Calculations on a (110) slab of zinc-blende cadmium selenide (space group F-43m, no. 216) (film thickness 17.2 Å) with RPBE (remark: doubtful: it includes the strain energy of another functional's geometry) yield a surface energy of 0.17 J/m2.

In experiments on GaSe (P63/mmc), the optical gap is 3.3 eV (nanostructure, 1 layer, cathodoluminescence). Calculations on a 2D slab of 2H β-gallium selenide (3L) with HSE06@PBE yield a calculated band gap of 2.14 eV.

With PBE, we obtain for a (110) slab of Fe2RuPb (space group Fm-3m, no. 225) (film thickness 6.5 Å) a calculated band gap of 0.00 eV.

Calculations on the (0001) surface of Cu3Sn (space group P63/mmc) (6.4 Å film) with vdW-DF-cx yield a density of states within about 0.2 eV of the Fermi level of 0.381 states/eV per atom.